## tetragonal La2Co3AuSi4 (lanthanum cobalt gold silicide) (P-4m2)
DFT (LDA) results
spin polarization ratio near the Fermi energy: 2.50 %

## monoclinic intermetallic Fe3CoNi8 (P2/m)
rVV10 results
remark: doubtful: it includes the strain energy of another functional's geometry
formation enthalpy: -0.07 eV/atom

## monoclinic InP3O9 (Cc), biaxially strained by +1.6% in the (001) plane, cell otherwise fixed
DFT-PBE results
calculated band gap: 4.18 eV
observed: unstrained InP3O9 (phase not stated): band gap = 5.6 eV

## monoclinic VCrSi2 (vanadium chromium silicide) (P2_1)
vdW-DF results
formation enthalpy: -0.17 eV/atom

## trigonal Nb3Sn3C4Ge2 (P3m1)
rev-vdW-DF2 results
theoretical density: 6.280 g/cc
average nearest-neighbor distance: 2.213 Å
unit-cell parameter a: 3.407 Å
unit-cell parameter c: 21.78 Å
average Nb-site bond length (first coordination sphere): 2.069 Å

## Al3In2N5 (R-3m), on the lattice of Sc3In2N5
DFT (r2SCAN) results
calculated band gap: 1.32 eV

## tetragonal InTlTe2, [100]–[001] shear strain: +4.5%
DFT-PBEsol results
electron effective mass m*: 0.17 m0

## tetragonal InNbO4 (indium niobium oxide) (P-4m2), at p = 4 GPa
MACE-MPA-0 (machine-learned potential) results
volume per atom: 11.4 Å3/atom
observed: InNbO4 (P2/c) at ambient pressure: volume = 11.96 Å³/atom (diffraction)

## YRu3Si2 (P6/mmm), -3% biaxial strain in the (0001) plane, other dimensions held
DFT-PBEsol results
remark: doubtful: the k-mesh, or the interpolation on it, may be too coarse
average DOS within approximately ±0.2 eV of the Fermi level: 0.878 states/eV per atom

## hexagonal GeSiO4 (P6_3), uniaxial strain ∥ [0001]: +1.5%
PET-OMAD-S (machine-learned potential) results
volume per atom: 16.7 Å3/atom

## InS (indium sulfide), 2D form, uniaxially strained by +1.2% along a shortest lattice vector
AM05 results
remark: doubtful
hole effective mass (harmonic mean over directions): 3.844 m0

## tetragonal Rb2Ge2Cl3Br3 (P-4m2)
DFT-PBEsol results
volume per atom: 30.0 Å3/atom

## c-BN, uniaxial strain ∥ [111]: +1.5%
GFN1-xTB (tight binding) results
minimum optical phonon frequency ω_min at the Γ point (imaginary modes negative): 967.5 cm^-1

## hexagonal TaFeB (tantalum iron boride) (P-62m)
MACE-MPA-0 (machine-learned potential) results
volume per atom: 11.0 Å3/atom

## monoclinic AlB2N3 (C2/m), at p = 1 GPa
rev-vdW-DF2 results
volume per atom: 10.1 Å3/atom

## trigonal Al2GaB3N6 (P3m1)
SevenNet-l3i5 (machine-learned potential) results
bulk modulus: 223 GPa